Computed values

| Formula | Space group | Case | Theory | Remark | Mean atomic volume [Å³/atom] | observed |
|---|---|---|---|---|---|---|
| T′-lanthanum cuprate | - | -2.25% equibiaxial strain in (100) | DFT-r2SCAN | - | 14.0 | unstrained La2CuO4 (Cmce): volume 13.58 Å³/atom (diffraction) |
| tetragonal Nb3W2 | I4/mmm, #139 | - | DFT-PBEsol | - | 16.7 | - |
| Al4PAsSb2 | R3m | - | optB86b-vdW | - | 25.7 | - |
| monoclinic SnSi2 | P2/m, #10 | - | DFT-PBEsol | - | 24.4 | - |
| NaCl-type lanthanum nitride | - | - | PET-MAD-S 1.6 (machine-learned potential) | - | 17.9 | volume 18.62 Å³/atom (diffraction) |
| orthorhombic CrNi2 | Cmcm, #63 | - | r2SCAN+rVV10 | - | 10.5 | - |
| monoclinic Al3GaTeSe2S | Pm, #6 | - | HSE06+D3(BJ) | - | 24.5 | - |
| BiPS2I2 | Pm | - | PET-OMat-S+D3(BJ) (machine-learned potential) | - | 30.2 | - |
| monoclinic Sr2Cd4AlInSi2 | C2, #5 | at p = 1.5 GPa | r2SCAN+D4 | - | 23.0 | - |
| monoclinic VPt2Ni2 | C2/m, #12 | - | DFT-PBEsol | - | 12.7 | - |
| WC-type tantalum carbide | P-6m2, #187 | - | DFT-r2SCAN | - | 11.5 | TaC (Fm-3m): volume 11.04 Å³/atom (diffraction) |
| TiNbVW | F-43m | at 3 GPa | OFR2 | - | 15.4 | - |
| chalcopyrite ZnSnN2 | I-42d | +1% biaxial strain in the (001) plane | M06-SX | - | 13.4 | - |
| KNaO | Cmce | - | MACE-MPA-0 (machine-learned potential) | - | 21.2 | - |
| trigonal SnPb5S6 | P-31m, #162 | - | DFT-r2SCAN | - | 26.6 | - |
| rhombohedral Ti2Cr3Mo | R-3m, #166 | - | OFR2 | - | 13.9 | - |
| tetragonal Zr2PdGa | P4/mmm, #123 | - | DFT (LDA) | - | 17.3 | - |
| cubic Cs2KMoF6 | Fm-3m, #225 | - | Hartree-Fock | - | 21.2 | - |
| monoclinic Fe3Pt6Mn2Ni | C2/m, #12 | - | HISS | not the ground state; doubtful: the cell isn't fully relaxed | 14.7 | - |
| rhombohedral In2GaB6 | R-3m, #166 | - | DFT (LDA) | - | 10.6 | - |
| trigonal Cd3Zn3SeTe5 | P3m1, #156 | at p = 1 GPa | DFT-PBEsol | - | 29.4 | - |
| Sr2PdGe | Amm2 | - | r2SCAN+SOC | - | 29.0 | - |
| zinc-blende GaSb | F-43m | at 1.5 GPa | PET-OMat-S (machine-learned potential) | - | 29.1 | - |
| tetragonal Pd4PtAg4 | I4/mmm, #139 | - | HISS | - | 16.0 | - |